crystal  symmetry  case  theory  remark  result  lab value
AlZr3  Pmmn  -  PET-MAD-S 1.6 (machine-learned potential)  -  ΔHf -0.3 eV/atom  -
TiVW  P3m1  -  TM  -  volume per atom 15 A^3/atom  -
Ru2SrO6  P-31m  -  DFT (LDA)  -  volume per atom 13 A^3/atom  -
AgCs2Br  R3m  -  DFT-PBEsol  -  static relative permittivity 7  -
Sc2RuAg2  I4/mmm  -  PET-OMat-S (machine-learned potential)  -  incompressibility 101 GPa  -
CrTiC2  R3m  -  DFT-PBEsol  -  c33 657.0 GPa; c44 230.0 GPa; VRH Poisson's ratio 0.222; isotropic aggregate VP 10.16 km/s; polycrystalline shear wave velocity 6.072 km/s; elastic Debye temperature θD 960.8 K  -
Ru3Ti2Zr  P4/mmm  -  PET-MAD-S 1.6 (machine-learned potential)  without LO-TO splitting  highest optical phonon frequency at Γ 316 cm-1  -
Cr4N  Cmmm  at 7.5 GPa  DFT-PBEsol  -  wavenumber of the lowest-lying optical phonon at the Brillouin zone centre (negative if imaginary) 67.08 cm-1  -
Mg5SSe4  I4/mmm  -0.75% biaxial strain in the (001) plane  PET-OMat-S (machine-learned potential)  -  strain energy 0.969 meV atom⁻¹; mean in-plane stress σ∥ (positive = tensile) -1.035 GPa  -
MgSc2Sn  P4/mmm  -  DFT-PBEsol  -  c13 55.88 GPa; c33 97.42 GPa; c44 61.78 GPa; VRH Poisson's ratio 0.248; isotropic aggregate VP 5.234 km/s; polycrystalline shear wave velocity 3.029 km/s  -
HgZn2Se2Te  Cm  -  DFT-r2SCAN  without LO-TO splitting  highest optical phonon frequency at Γ 210 cm-1  -
GaInSSe  C2/m  -  DFT-r2SCAN  doubtful: it includes the strain energy of another functional's geometry  ΔHf -0.6 eV/atom  -
VTaC2  Pmmn  -  DFT-r2SCAN  -  theoretical density 10.46 g cm⁻³; ⟨dNN⟩ 2.124 Å; unit-cell parameter a 3.071 Å; unit-cell parameter b 4.336 Å; c-axis lattice parameter 6.104 Å; avg. NN distance at the V site (6 neighbors) 2.143 Å  -
GaIn4N5  I-4m2  on the lattice of ScIn4N5  DFT-HSE06  -  wavenumber of the lowest-lying optical phonon at the Brillouin zone centre (negative if imaginary) 85.52 cm-1  -
Ag2In2Zr2Te3Se3  Pm  -  MGGAC  -  hole effective mass (harmonic mean over directions) 0.515 m₀  -
CaBa  P-3m1  -  DFT-r2SCAN  -  ΔHf 0.1 eV/atom  -
Rb2KTeH  P4/mmm  +2% uniaxial strain along [100]  DD-PBE0  -  calculated band-gap energy 4.1 eV  -
TiHfTe4  P2/m  at 1.5 GPa  r2SCAN+D3(BJ)  -  unit-cell parameter a 6.476 Å; unit-cell parameter b 3.834 Å; c-axis lattice parameter 6.660 Å; theoretical density 7.398 g cm⁻³; ⟨dNN⟩ 2.785 Å  TiHfTe4 (P2/m): c = 6.578 Å (X-ray diffraction, on the paper's own axes)
β-MoB  Cmcm  +1.6% biaxial strain in the (001) plane  DFT-r2SCAN  -  distance from B to its farthest first-shell neighbor 1.836 Å; εzz (z normal to the (001) plane) -1.067 %  -
WTa2Mo6  P-31m  -  PET-OMat-S (machine-learned potential)  -  incompressibility 244 GPa  -
AgP2  P2_1/c  +1% biaxial strain in the (100) plane  evGW0@r2SCAN  -  calculated band-gap energy 1.2 eV  -
GaIn2Na3O6  P-31m  -2% uniaxial strain along [0001]  DFT-r2SCAN  -  volume per atom 12 A^3/atom  -
Al2B2P3Sb  R3m  -  SCAN  -  hole effective mass (harmonic mean over directions) 0.298 m₀  -
ScLu2TaO7  Cmcm  -  DFT-PBEsol  -  incompressibility 176 GPa  -
InZnSc2  P4/mmm  +2.25% shear strain between [100] and [001]  DFT-HSE06  -  wavenumber of the lowest-lying optical phonon at the Brillouin zone centre (negative if imaginary) 112.1 cm-1  -
Ba6Cu2AuBi3  Immm  -  PET-MAD-S 1.6 (machine-learned potential)  -  volume per atom 37 A^3/atom  -
CsInF3  Fm-3m  -  DFT-PBEsol  -  volume per atom 20 A^3/atom  -
NiSbO2  C222_1  +2% uniaxial strain along [100]  DFT-r2SCAN  -  volume per atom 14 A^3/atom  -
Cd4ZnSe2Te3  Imm2  -  BEEF-vdW  -  volume per atom 33 A^3/atom  -
In2Ba6ON  Fm-3m  -  DFT-HSE06  -  polycrystalline shear wave velocity 1.468 km/s; elastic Debye temperature θD 151.3 K  -
Hg2GeTe4  I-4  -  DFT-HSE06  -  wavenumber of the lowest-lying optical phonon at the Brillouin zone centre (negative if imaginary) 34.87 cm-1  -
Cd5Se3Te2  R3m  -  Stillinger-Weber (force field)  -  volume per atom 30 A^3/atom  -